Within DFT-r2SCAN, B1 CZr is found to have an electronic density of states near the Fermi level (within about 0.2 eV) of 0.130 states/eV per atom.

ordered Zr$_{0.5}$Ti$_{0.5}$WSi$_2$ (Pmm2) (under biaxial strain of -0.5% in the (100) plane) was studied in DFT-r2SCAN, where its electronic density of states near the Fermi level (within about 0.2 eV) equals 0.392 states/eV per atom.

ordered Sc$_{0.5}$Ga$_{0.5}$N (R$\bar{3}$m) was studied in MACE-MPA-0 (machine-learned potential), where its VRH shear modulus G equals 109.8 GPa, its Hill Young's modulus E$_H$ equals 279.8 GPa, its single-crystal elastic constant C11 equals 391.5 GPa, its single-crystal elastic constant C12 equals 129.7 GPa, its single-crystal elastic constant C13 equals 98.22 GPa and its single-crystal elastic constant C33 equals 427.5 GPa.

Within PET-OMAD-S (machine-learned potential), Na$_4$O$_9$P$_2$Ti (Cmme) is found to have a volume of 13.0 Å³/atom.

As measured, CuInSe2 (I-42d) has a Poisson's ratio of 0.35 (polycrystal, 295 K, from pulse-echo speeds of sound). As measured, CuInSe2 (chalcopyrite, I-42d) has a Debye temperature of 221.9 K. As measured, CuInSe2 (diamond-like, I-42d) has a longitudinal speed of sound of 3.77 km/s (literature experiment) and a transverse speed of sound of 2.1 km/s (literature experiment). CuInSe$_2$ (P3m1) was studied in DFT-PBE (remark: doubtful), where its single-crystal elastic constant C44 equals 13.14 GPa, its Poisson's ratio ν$_H$ in the Hill approximation equals 0.340, its v$_L$ (polycrystal) equals 3.636 km s⁻¹, its polycrystalline transverse sound velocity equals 1.792 km s⁻¹ and its Debye temperature (elastic) equals 203.6 K.

Measurements on Nb (Im-3m) find a shear modulus of 37.4 GPa, a Young's modulus of 103.95 GPa (bcc, 293 K), a C11 of 253 GPa (bcc) and a C12 of 134 GPa (single crystal, 298 K, adiabatic). body-centered cubic Nb was studied in MS2, where its electronic density of states near the Fermi level (within about 0.2 eV) equals 1.524 states/eV per atom, its mean Fermi velocity ⟨v$_F$⟩ equals 5.551 10⁵ m/s, its VRH shear modulus G equals 22.55 GPa, its Hill Young's modulus E$_H$ equals 64.99 GPa, its single-crystal elastic constant C11 equals 252.8 GPa and its single-crystal elastic constant C12 equals 147.8 GPa.

Within DFT-PBEsol, CoSbO4 (I-4m2) (+1.6% biaxial strain in the (100) plane) is found to have an electronic density of states near the Fermi level (within about 0.2 eV) of 0.392 states/eV per atom, a spin polarization near E$_F$ of -54.24 %, a strain-induced change in total energy of 5.973 meV atom⁻¹ and an average in-plane normal stress (+ tensile, − compressive) of 4.731 GPa.

SiSn (P3m1) (-1.5% biaxial strain in the (0001) plane, other dimensions held) was studied in DFT-PBE, where its strain-induced change in total energy equals 5.891 meV atom⁻¹ and its average in-plane normal stress (+ tensile, − compressive) equals -2.328 GPa.

As measured, HgTe (F-43m) has a volume of 33.85 Å³/atom (diffraction). Within Stillinger-Weber (force field), HgTe (F-43m) is found to have a volume of 33.7 Å³/atom.

GeSi2 (I-4m2) (+0.5% biaxial strain in the (001) plane) was studied in Tersoff (force field), where its strain-induced change in total energy equals 0.481 meV atom⁻¹ and its average in-plane normal stress (+ tensile, − compressive) equals 0.736 GPa.

Measurements on FeSi (P213) find a formation enthalpy of -76.9 kJ/mol (298 K). Within DFT-PBE, FeSi (P6/mmm) is found to have an E$_f$ of -0.32 eV per atom.

Within PET-OMat-S (machine-learned potential), Al$_2$As$_3$In$_4$P$_3$ (Pmm2) is found to have a lowest zone-center optical phonon frequency (negative if imaginary) of 44.20 cm^-1.

Within DFT-PBE, Pb2SnTiO6 (I4/m) (-2% biaxial strain in the (100) plane) is found to have a length of lattice vector c of 8.001 Å, a mass density of 8.697 g cm⁻³, a mean nearest-neighbour (NN) spacing of 2.103 Å, a smallest first-neighbour distance of tin of 2.052 Å, a longest Sn bond length in the first coordination shell of 2.086 Å and a strain perpendicular to the (100) plane of 1.802 %.

Experiment gives Ga1.5Al0.5O3 (alloy, monoclinic beta, C2/m) a band gap of 5.15 eV (film, XPS energy loss onset). ordered Ga$_{1.5}$Al$_{0.5}$O$_3$ (Cm) (uniaxial strain ∥ [010]: +2%, transverse dimensions constant) was studied in HSE06@PBE, where its calculated E$_g$^dir equals 4.332 eV.

Within optB88-vdW, HfSSe (P2$_1$/m) is found to have an E$_f$ of -1.66 eV per atom.

O$_6$ScSn$_2$Ta (Amm2) was studied in DFT-PBE, where its mass density equals 6.517 g cm⁻³, its mean nearest-neighbour (NN) spacing equals 2.010 Å, its lattice parameter along the a axis equals 8.075 Å, its lattice parameter b equals 5.889 Å, its length of lattice vector c equals 5.994 Å and its mean bond length between the Sn site and its 12 nearest neighbours equals 2.942 Å.